Calculated properties

With r²SCAN, we obtain for scheelite-type yttrium orthoarsenate a density of 5.41 g cm⁻³, an energy relative to the most stable decomposition products of 7 meV/atom and an atomisation energy per atom of 5.67 eV per atom. In experiments on YAsO4 (chernovite, I41/amd), the density is 4.866 g/cm³ (single crystal, calculated from X-ray cell).

Calculations on Ba2Sr3Ge3 [I4cm, tetragonal] with r²SCAN yield a V/N of 35 Å^3/atom.

Calculations on Cs2NiCl6 [Fm-3m] with the Bethe-Salpeter equation (on r2SCAN's bands) yield a BSE-calculated electron–hole binding energy of the lowest-lying spin-singlet exciton of 1.416 eV, a first bright exciton energy above S_1 of 940 meV, a total oscillator strength of the first bright excitonic transition of 0.56 per nm³ and an exciton singlet–triplet splitting of 294.7 meV.

With r2SCAN+rVV10, we obtain for MgIn2SnP4 [I-42m] a magnetic moment of 0.0 μB/atom.

Calculations on Zn3InGaS5 [R3m, rhombohedral] with r2SCAN+rVV10 yield a ΔH_f of -0.8 eV per atom.

Calculations on Mg2CdAs2 [P3m1, trigonal] with r²SCAN yield a calculated minimum direct band gap of 0.89 eV.

With r²SCAN, we obtain for La6TlPb [Fm-3m] a V/N of 33 Å^3/atom.

With r²SCAN, we obtain for BaAg2Au2Sb2 [R-3m, rhombohedral] a density of 9.57 g cm⁻³, an atomisation energy per atom of 3.16 eV per atom and a N(E_F) of 0.156 per eV per atom.

Calculations on calcium zinc oxysulfide (CaZnOS) [P63mc, hexagonal] with r2SCAN+rVV10 yield a magnetic moment of 0.0 μB/atom.

With r²SCAN, we obtain for LiGdCoH6 [F-43m] a V/N of 8 Å^3/atom.

With r²SCAN, we obtain for Ca2InTa3O10 [P4/mmm, tetragonal] a V/N of 14 Å^3/atom.

Calculations on β-gallium oxide hydroxide with r2SCAN+D4 yield a ΔH_f of -1.8 eV per atom. In the lab, GaO(OH) (Pnma) shows a formation enthalpy of -705.1 kJ/mol (powder, from solubility measurements and heat-capacity entropy).

With r²SCAN, we obtain for LiPd2Al [Fm-3m] a ΔH_f of -0.8 eV per atom.

With r2SCAN+rVV10, we obtain for Lu3MgN [Pm-3m, cubic] an energy relative to the most stable decomposition products of 36 meV/atom and a N(E_F) of 0.73 per eV per atom.

Calculations on NaAg3Br4 [Pm-3m, cubic] with r2SCAN+rVV10 yield a ΔH_f of -0.8 eV per atom.

With r2SCAN+rVV10, we obtain for Li2Si5O11 [Aem2, orthorhombic] (remark: without LO-TO splitting) a maximum zone-center phonon frequency (no LO-TO splitting) of 1257 1/cm.

With phonons alone in PBEsol, at 300 K, we obtain for Y2MgSbPo2 [P-3m1, trigonal] an electron mean free path at room temperature of 9.8 nm.

With r²SCAN, we obtain for Cs7CdBC57 [Pm, monoclinic] (wavelength: 633, thickness: 10) a CIELAB red–green component of 34, a color coordinate b* of -9, a C*_ab of 35, a solar absorptance of a flat surface of 59 %, a visible light transmittance of a film 10 nm thick of 93 % and a width of the hyperbolic energy window of 1.05 eV.

Calculations on Bi4SnTe4 [P-3m1, trigonal] with optB86b-vdW yield a density of 7.90 g cm⁻³, an energy relative to the most stable decomposition products of 14 meV/atom and a N(E_F) of 0.01 per eV per atom. Measurements on Bi4SnTe4 (trigonal) find a density of 8.055 g/cm³ (calculated from X-ray lattice parameters).

With anisotropic Eliashberg theory in PBEsol, we obtain for ScCu2Al [Fm-3m] an anisotropic Eliashberg T_c of 0.0 K.

With r²SCAN, we obtain for Pd3Ga5Si [Imm2, orthorhombic] a mean absorption cross section per unit volume of a small sphere in water at wavelengths from 700 to 1350 nm of 2.6 μm² per μm³ and a mean absorption cross section per unit volume of a small sphere in water at wavelengths from 400 to 700 nm of 19.3 μm² per μm³.

Calculations on HfAuBe [P-62m, hexagonal] with r²SCAN yield a ΔH_f of -0.4 eV per atom.

Calculations on LaTiGe3 [P63/mmc] with r²SCAN yield a plasma energy ħω_p (r2SCAN) of 2.80 eV, a r2SCAN resistivity of a square wire of width 8 nm at room temperature of 74.3 μΩ cm, a phonon-limited resistivity at 77 K from the Ziman formula (r2SCAN) of 3.75 μΩ cm, a r2SCAN relative temperature coefficient of the electron-phonon resistivity, d(ln ρ)/dT, at room temperature of 0.38 % per K, a τ_Drude (300 K, r2SCAN) of 21.6 fs and a resistivity anisotropy ρ_max/ρ_min (r2SCAN) of 1.11.

Calculations on aluminium oxide hydroxide (AlO(OH)) [Pmn21, orthorhombic] with optB86b-vdW yield a magnetic moment of 0.0 μB/atom.

Calculations on KMgCl3 [P4/mbm] with HSE06 yield a calculated minimum direct band gap of 6.31 eV.

With r²SCAN, we obtain for alpha-PbSnF4 [P4/nmm] a highest Γ-point phonon frequency without LO–TO splitting of 437 1/cm.

With r²SCAN, we obtain for Li2MgGe3 [P2/m, monoclinic] a ΔH_f of -0.2 eV per atom.

Calculations on Mo2O6·H2O [P-1, triclinic] with r2SCAN+rVV10 yield a calculated minimum direct band gap of 2.48 eV.

Calculations on Rb2(N3)Cl [I4/mmm, tetragonal] with r²SCAN yield a density of 2.90 g cm⁻³, an energy relative to the most stable decomposition products of 32 meV/atom and an atomisation energy per atom of 3.69 eV per atom.

With r2SCAN+rVV10, for the best-conducting or the mean polarisation, we obtain for Y2IrI2 [P-3m1, trigonal] a photon energy at which the imaginary part of the interband dielectric function reaches 1 (highest-conductivity polarization or polarization average) of 0.47 eV and a lowest plasmon energy (best-conducting or mean polarization) of 1.07 eV.

With linear response in PBEsol, we obtain for Sc2Tc [I4/mmm, tetragonal] an EPC constant λ of 0.80.

Calculations on altaite (lead monotelluride) (temperature: 300) with r2SCAN+rVV10 yield a c-axis lattice thermal conductivity at room temperature from the Boltzmann transport equation with r2SCAN of 1.77 W/(m·K). Measurements on PbTe (Fm-3m) find a thermal conductivity of 2.5 W/(m K) (300 K).